formula; space group; measured; theory; energy of formation [eV per atom]
Y2NiZnSi2; P-6m2; -; r2SCAN; -0.77
Y2MgN; Cmcm; -; r2SCAN; -0.96
CoPt2Al4; R-3m; -; PBEsol; -0.88
TaNbN; P4/nmm; -; r2SCAN; -0.82
ScIn(BO3)2; R-3; -; r2SCAN; -2.78
TiV3; Fm-3m; -; r2SCAN; 0.01
Mn4Co3Ni3Si2; P-6m2; -; r2SCAN; -0.35
Mn3P; I-4; -; r2SCAN; -0.39
Y2IrGe; Amm2; -; r2SCAN; -0.94
CuAl2S4; Fd-3m; -; r2SCAN+rVV10; -0.98
6H-Ba4Ta2O9; P63/m; -; r2SCAN; -3.24
Pt2RhGe; Fmmm; -; r2SCAN; -0.34
Hf2MoCr3; R-3m; -; r2SCAN+rVV10; 0.03
Ni3TeSe; R3; -; r2SCAN+rVV10; -0.23
Ti6C2O; C2/m; -; r2SCAN; -1.14
Ce2CO; I41/amd; -; r2SCAN; -1.76
In2Mo3O12; Pbcn; -; r2SCAN+U; -1.95
Hf6Cu7Zn16; Fm-3m; -; r2SCAN; -0.24
alpha-Sm2S3; Pnma; Sm2S3 (phase not stated): formation enthalpy = -1058 kJ/mol (298.15 K); r2SCAN; -2.40
ZrMoN2; P63/mmc; -; r2SCAN; -0.94
La2BiN; P4/nmm; -; r2SCAN+rVV10; -1.52
LiLa2MoO6; P21/c; -; r2SCAN+U; -3.03
ZnC2O4; P21/c; formation enthalpy = -984.7 kJ/mol (powder); r2SCAN; -1.34
La4AuTe3; Cmmm; -; r2SCAN; -1.59
La3Bi7; Cmmm; -; r2SCAN+rVV10; -0.74
CaZnOS; P63mc; -; r2SCAN; -2.10
In2GeSe; I-42d; -; r2SCAN; -0.34
BaMn2O4; Pbcm; -; r2SCAN+U; -2.33
Sr2ZnUO6; P21/c; -; r2SCAN; -3.01
BaAgSeF; P4/nmm; -; HSE06; -2.21
Ni5Ge; Cmme; -; r2SCAN; -0.12
CaPrSi3; Cmcm; -; r2SCAN; -0.55